Calculated properties

[rev-vdW-DF2] Mg₂Al₂Se₅ (P-3m1, trigonal): cell volume per atom = 23.4 Å³ per atom
[DFT-LDA] CuS₂C₂O₆F₆ (P-1, triclinic) (remark: doubtful): cell volume per atom = 11.2 Å³ per atom; vs expt.: volume = 13.02 Å³/atom (diffraction)
[SOGGA] PtCo₅Al₆ (Cmmm, orthorhombic), external pressure of 4 GPa: cell volume per atom = 11.5 Å³ per atom
[PET-OMat-S (machine-learned potential)] ScTiPd (P-62m): cell volume per atom = 18.9 Å³ per atom
[DFT (PBEsol)] YPd₂Mg₃ (P6/mmm, hexagonal): cell volume per atom = 19.6 Å³ per atom
[SCAN+rVV10] Hf2GaC (R3m), at 8 GPa: cell volume per atom = 15.1 Å³ per atom
[MACE-MPA-0+D3(BJ) (machine-learned potential)] SrMgBi₄O₈ (Cm, monoclinic): cell volume per atom = 17.3 Å³ per atom
[HSE06 hybrid DFT] Ba₂PbSn₂O₇ (I4/mmm, tetragonal), external pressure of 10 GPa: cell volume per atom = 14.2 Å³ per atom
[DFT (PBEsol)] SrTa2O6 (P4/mmm), +1% biaxial strain in the (001) plane: cell volume per atom = 13.9 Å³ per atom; vs expt.: unstrained SrTa2O6 (Pnma): volume = 13.12 Å³/atom (diffraction)
[r2SCAN meta-GGA] Cu₂TlSe₂ (I4/mmm, tetragonal): cell volume per atom = 21.3 Å³ per atom
[PET-OMAD-S (machine-learned potential)] Pt2Ge2TeSe (P21), -1% uniaxial strain along [010]: cell volume per atom = 19.3 Å³ per atom
[DFT (PBEsol)] PtPd₂Cu₉ (I4/mmm, tetragonal), ordered I4/mmm structure with 56% unlike-atom pairs: cell volume per atom = 12.3 Å³ per atom
[SevenNet-l3i5 (machine-learned potential)] SrS3 (Aea2), +2.4% biaxial strain in the (001) plane (remark: doubtful: it relaxed to a cell whose proportions differ from the given one's by over 8%): cell volume per atom = 26.8 Å³ per atom
[r2SCAN meta-GGA] W₄Ta₃Mo₉ (Pm-3m, cubic), +2.4% (110) biaxial strain: cell volume per atom = 16.5 Å³ per atom
[HSE06+D3] ScSiSe₃ (R-3, rhombohedral): cell volume per atom = 24.9 Å³ per atom
[DFT (PBEsol)] ZrIrSi (P-62m, hexagonal): cell volume per atom = 16.3 Å³ per atom